DFT results

Crystal & Symmetry & System & Method & Remark & Result & expt. \\
\hline
diamond-cubic Ge & No. 227 & at 2 GPa & GFN1-xTB (tight binding) & - & volume 23.7 Å³/atom & Ge (Fd-3m) at ambient pressure: volume 22.63 Å³/atom (diffraction) \\
sphalerite-type CdTe & - & - & LDA & - & longitudinal wave velocity of the polycrystalline aggregate 3.314 km/s; transverse acoustic velocity vT in polycrystalline form 1.582 km/s; ΘD (elastic) 164.9 K & longitudinal speed of sound 3.08 km/s, transverse speed of sound 1.7 km/s (zincblende, 300 K), Debye temperature 162 K (cubic, 300 K) \\
rock-salt TiN & Fm-3m & +1.6% uniaxial strain along [111] & PBEsol & - & frequency of the lowest Γ-point optical mode (negative values denote imaginary frequencies) 523.1 cm⁻¹; ρab (phonon-limited, 300 K) 14.57 μΩ cm; 300 K lattice-scattering resistivity along c 15.28 μΩ cm; electron-phonon mass enhancement parameter λ 0.685; average distance an electron travels between collisions at 300 K 4.189 nm & unstrained TiN (fcc, Fm-3m): resistivity 21.7 μΩ cm (293 K); unstrained TiN (rock-salt, Fm-3m): resistivity 25 μΩ cm \\
rock-salt LaSb & No. 225 & -2% biaxial strain in the (001) plane & PET-OMat-S (machine-learned potential) & - & E_strained − E_unstrained 12.39 meV per atom; mean biaxial stress (tension positive) -3.006 GPa & - \\
rock-salt ScS & - & - & PBE & - & N(E) within ~0.2 eV of EF 0.543 states/eV per atom; avg. Fermi velocity vF 7.136 10⁵ m/s; orientationally averaged unscreened plasma frequency 6.511 eV; directionally averaged resistivity–mean free path product 8.730 10⁻¹⁶ Ω m² & - \\
B1 KBr & - & at 1.5 GPa & PBEsol & - & Poisson's ratio from the Hill-averaged bulk and shear moduli 0.318; longitudinal wave velocity of the polycrystalline aggregate 3.395 km/s; transverse acoustic velocity vT in polycrystalline form 1.752 km/s; ΘD (elastic) 183.0 K & KBr (Fm-3m) at ambient pressure: longitudinal speed of sound 3.08 km/s (298 K), Debye temperature 173 K (0 K); KBr (NaCl structure, Fm-3m) at ambient pressure: transverse speed of sound 1.685 km/s (polycrystal, derived from elastic constants and density, VRH average); KBr (rock salt, Fm-3m) at ambient pressure: Poisson's ratio 0.272 (293 K, Hill average of single-crystal constants, resonance) \\
cristobalite-type BAsO4 & - & at 5 GPa & PBEsol & - & frequency of the lowest Γ-point optical mode (negative values denote imaginary frequencies) 226.9 cm⁻¹; isotropic average of the lattice thermal conductivity tensor at 300 K 34.61 W/(m K); lattice thermal conductivity perpendicular to the c axis at 300 K 34.85 W/(m K); lattice thermal conductivity parallel to c (300 K) 34.11 W/(m K); average lattice thermal conductivity of the isotopically pure crystal at 300 K 34.72 W/(m K) & - \\
ordered CdS0.5Te0.5 & No. 115 & - & TASK & - & theoretical minimum direct band gap 1.814 eV & - \\
Mo3Ta & No. 65 & - & PBEsol & - & theoretical density 12.28 g/cm³; mean NN distance 2.702 angstrom; unit-cell parameter a 3.161 angstrom; unit-cell parameter b 4.508 angstrom; lattice parameter c 8.898 angstrom; mean bond length between the Ta site and its 8 nearest neighbours 2.763 angstrom & - \\
cubic AlSb & - & - & HSE06@PBE & - & theoretical VBM–CBM gap 1.73 eV & band gap 1.6 eV (zincblende, 0 K) \\
IrPtNiAl3 & P4mm & - & PBEsol & - & resistivity ρ at 300 K 14.0 μΩ cm & - \\
zinc-blende InP & - & -2.25% uniaxial strain along [001] & Vashishta (force field) & - & E_strained − E_unstrained 2.385 meV per atom; stress along the uniaxial loading direction (positive for tension) -1.307 GPa & - \\
Al3InN2As2 & No. 115 & - & PBEsol & - & C44 44.34 GPa; Poisson's ratio from the Hill-averaged bulk and shear moduli 0.304; empirically predicted hardness HV 7.478 GPa; longitudinal wave velocity of the polycrystalline aggregate 6.106 km/s; transverse acoustic velocity vT in polycrystalline form 3.238 km/s; ΘD (elastic) 423.9 K & - \\
ordered In0.5Al0.5 & No. 227 & - & r2SCAN & doubtful & avg. Fermi velocity vF 13.56 10⁵ m/s & - \\
CdCaC2O6 & No. 148 & - & PBE+D3 & - & effective mass of electrons 0.84 m0 & - \\
WMoCAl & No. 156 & - & LDA & - & heat of formation -0.10 eV atom⁻¹ & - \\